DFT results

| compound | space group | theory | remark | top optical phonon [cm-1] | expt. |
|---|---|---|---|---|---|
| Ta4AlC3 | P63/mmc | r²SCAN+rVV10 | without LO-TO splitting | 686 | highest zone-centre phonon = 685 cm⁻¹ (α, highest Raman-active mode, E1g, Raman spectroscopy) |
| rocksalt europium telluride | - | DFT (LDA) | without LO-TO splitting | 131 | EuTe (Fm-3m): highest zone-centre phonon = 109.5 cm⁻¹ (film, 5 K, far-infrared transmission) |
| Cs2SO4 | Pnma | PET-MAD, harmonic, on a structure that the potential relaxed and DFT didn't | without LO-TO splitting | 1124 | - |
| lithium metagermanate (Li$_2$GeO$_3$) | Cmc2$_1$ | SCAN | without LO-TO splitting | 824 | - |
| rocksalt europium selenide | - | vdW-DF-cx | without LO-TO splitting | 150 | zone-centre TO phonon = 127.8 cm⁻¹ (cubic, 300 K, IR measurement) |
| zinc-blende ZnS | F-43m | rVV10 | without LO-TO splitting | 259 | highest zone-centre phonon = 277 cm⁻¹ (Raman scattering at room temperature) |
| potassium chloride (KCl) | - | DFT (LDA) | without LO-TO splitting | 161 | highest zone-centre phonon = 145.4 cm⁻¹ |
| HgCl | I4/mmm | vdW-DF3-opt2 | without LO-TO splitting | 258 | highest zone-centre phonon = 270 cm⁻¹ (A1g symmetric Hg-Cl stretch, Raman) |
| aluminum nitride (AlN) | - | B3LYP | without LO-TO splitting | 744 | AlN (F-43m): highest zone-centre phonon = 646 cm⁻¹ (film, infrared spectroscopic ellipsometry) |
| alpha-MoO3 | Pnma | DFT (LDA) | without LO-TO splitting | 1045 | highest zone-centre phonon = 996 cm⁻¹ (298 K, b_u Mo-O stretch, infrared) |
| lead(II) fluoride (PbF$_2$) | Fm$\bar{3}$m | HSE06+D3 | without LO-TO splitting | 252 | highest zone-centre phonon = 257 cm⁻¹ (300 K, Raman scattering) |
| inverse spinel magnesium ferrite | Imma | HSE06+D3 | D3 may have made this false; without LO-TO splitting | 736 | - |